CuY₂O₂ (I4/mmm, tetragonal); r2SCAN; lowest optical phonon at the zone centre (negative if imaginary): 67.03 cm⁻¹
InTa3B8 (P6/mmm); PBEsol; bulk modulus: 173 GPa
CdRhHf₄ (P4/mmm, tetragonal), on the lattice of Hf4RhIn; PBEsol+DMFT; largest lasting moment of a d shell in the paramagnet: 0.054 μB; largest instantaneous moment of a d shell: 1.224 μB; mass enhancement of the quasiparticles: 1.023
Zn₂KBO₃Cl₂ (R32, rhombohedral), +1.5% biaxial strain in the (0001) plane, other dimensions held; PBEsol; lowest optical phonon at the zone centre (negative if imaginary): 47.00 cm⁻¹
AgBSe₂ (I4̄2d, tetragonal); OFR2; electron effective mass: 0.15 m_e
ordered In₀.₂₅Ga₀.₇₅As₀.₅Sb₀.₅ (R3m, rhombohedral), +3% biaxial strain in the (11-20) plane, other dimensions held; r2SCAN; mean distance to the nearest neighbour: 2.602 Å; shortest distance from As to its first shell of neighbours: 2.507 Å; longest distance from As to its first shell of neighbours: 2.637 Å
3R-tungsten disulfide, -2.4% biaxial strain in the (0001) plane; PET-MAD-S 1.6+D3(BJ) (machine-learned potential); energy relative to the unstrained cell: 22.13 meV/atom; mean in-plane stress, positive in tension: -8.258 GPa
lead selenide (R3̄m, rhombohedral); r2SCAN+rVV10; volume: 31.7 Å³/atom [experiment: PbSe (Fm-3m): volume = 28.67 Å³/atom (298 K, diffraction)]
IrGe (R3̄m, rhombohedral); PBEsol; formation energy: -0.08 eV/atom [experiment: IrGe (Pnma): formation enthalpy = -66.2 kJ/mol (by direct synthesis calorimetry)]
VMgCl₆ (R3̄, rhombohedral); MACE-MPA-0 (machine-learned potential); bulk modulus: 16 GPa
MnTiTe₄ (P3̄m1, trigonal), at 1.5 GPa; LDA; density of states within about 0.2 eV of the Fermi level: 0.650 states/eV per atom; spin polarisation near the Fermi level: -28.86 %; largest spin moment on one atom: 2.766 μB
GaMg₂PN₄ (Pmn2₁, orthorhombic), +1.6% biaxial strain in the (001) plane, other dimensions held; PET-OMat-S (machine-learned potential); energy relative to the unstrained cell: 6.462 meV/atom; mean in-plane stress, positive in tension: 5.513 GPa
LuLiC₂O₆ (R3̄, rhombohedral), +2.4% uniaxial strain along [0001], other dimensions held; r2SCAN+D4; calculated smallest direct gap: 5.660 eV
Ga₂BiLaO₆ (R3, rhombohedral); r2SCAN; lowest optical phonon at the zone centre (negative if imaginary): 90.37 cm⁻¹
Y₃LaBa₃O₉ (R3, rhombohedral); HISS+SOC; calculated band gap: 5.70 eV
CaGa2O4 (Cmcm); MACE-MPA-0 (machine-learned potential); shear modulus (Hill average): 82.54 GPa; Young's modulus (Hill average): 211.0 GPa; Poisson's ratio (Hill average): 0.278; longitudinal speed of sound in a polycrystal: 7.074 km/s; transverse speed of sound in a polycrystal: 3.920 km/s; elastic Debye temperature: 589.0 K
Zr₂NaPTe₂ (R3̄m, rhombohedral); PBEsol; elastic constant C33: 91.06 GPa; elastic constant C44: 32.82 GPa; Poisson's ratio (Hill average): 0.258; longitudinal speed of sound in a polycrystal: 4.293 km/s; transverse speed of sound in a polycrystal: 2.451 km/s; elastic Debye temperature: 282.9 K
Al3GaN2P2 (Cmm2); HSE06; formation energy: -0.67 eV/atom
AlCu₅Ag₂ (I4/mmm, tetragonal), on the lattice of Ag2Zn5Al; PBEsol; resistivity at 300 K: 7.6 μΩ cm
Pb₃Mg₂ (R3̄m, rhombohedral), +3.6% shear strain between [0001] and [11-20]; HSE06 (remark: without LO-TO splitting); highest zone-center phonon: 205 cm-1
BiZrSe (Immm, orthorhombic); LDA (VWN); density of states within about 0.2 eV of the Fermi level: 0.247 states/eV per atom
BaRh2Cu (R-3m); r2SCAN+D3(BJ); formation energy: -0.08 eV/atom
BiPS₂I₂ (Pm, monoclinic); rVV10; volume: 32.0 Å³/atom
Ta2VFeCo2 (C2/m); HSE06; volume: 12.8 Å³/atom